Task: estimate the DFT-r2SCAN result for the (111) surface of Mn2Al3 in P4132.
Answer: E_surf 1.50 J/m²

Task: estimate the DFT-r2SCAN result for tetragonal SrAuIn₃ (110) in I4mm.
Answer: vacuum work function 3.62 eV

In experiments on K2Te (Fm-3m), the density is 2.51 g/cm³ (fluorite, X-ray) and the cohesive energy is 2.52 eV per atom (heats of formation).
Q: What does r2SCAN+rVV10 give for antifluorite K₂Te?
A: The D_calc is 2.55 g/cm^3, the formation energy ΔEcp relative to the most competing phases is -159 meV/atom and the E_coh is 2.65 eV atom⁻¹.

Task: estimate the DFT-r2SCAN result for Be2TeSe in I-42d.
Answer: magnetization M 0.00 μB per atom

Task: estimate the DFT-r2SCAN result for monoclinic Sr₂MgTeO₆ (010) in C2/m.
Answer: E_surf 1.38 J/m²

Q: What does DFT-r2SCAN give for rhombohedral Sr₄N₂IBr in R3̄m?
A: The magnetization M is 0.00 μB per atom.

Q: What does DFT-r2SCAN give for cubic CePtSb in F4̄3m (remark: the magnetic order is undecided)?
A: The magnetization M is 0.00 μB per atom.

Experimentally, MnGa2Se4 (I-4) has a band gap of 2.5 eV (single crystal, 298 K, optical absorption edge) and a band gap of 2.67 eV (defective chalcopyrite, single crystal, 0 K, temperature-dependent optical absorption).
Q: What does DFT-HSE06 give for MnGa2Se4 in I-4?
A: The calculated smallest direct gap is 2.70 eV and the calculated E_gap with SO coupling is 2.65 eV.

Q: What does DFT-r2SCAN give for the (331) surface of Hf2CoIn in Fm-3m?
A: The E_surf is 1.59 J/m².

Task: estimate the DFT-r2SCAN result for tetragonal CaB₄ in P4/mbm.
Answer: magnetization M 0.00 μB per atom

Q: What does PBEsol-1/2 on S 3p give for Sc3InS6 in R3 (shells: S 3p)?
A: The Eg^dir − Eg (PBEsol-1/2, S 3p) is 0.24 eV.

Q: What does diffusion Monte Carlo on cohesion (with LDA's fixed nodes, against r2SCAN) give for tetragonal MgAl₂SiN₄ in I4̄2m?
A: The ΔE_coh (DMC − DFT) is 0.00 eV atom⁻¹.

Task: estimate the a test of r2SCAN+U's magnetic order (no splitting calculated) result for Sr3Cr2O7 in I4/mmm (remark: not an altermagnet).
Answer: average altermagnetic splitting ⟨ΔE⟩ from HSE06 0.000 eV

Task: estimate the TASK result for Ruddlesden-Popper Sr2TiO4 in I4/mmm.
Answer: calculated TASK band gap indirectness (E_dir − Eg) 0.14 eV

Task: estimate the DFT-r2SCAN result for SrV2O5 in Pmmn.
Answer: V/N 13.3 A^3/atom

In the lab, BaFe2O4 (Cmc21) shows a volume of 15.47 Å³/atom (diffraction).
Q: What does r2SCAN+U give for orthorhombic BaFe₂O₄ in Cmc2₁?
A: The V/N is 15.6 A^3/atom.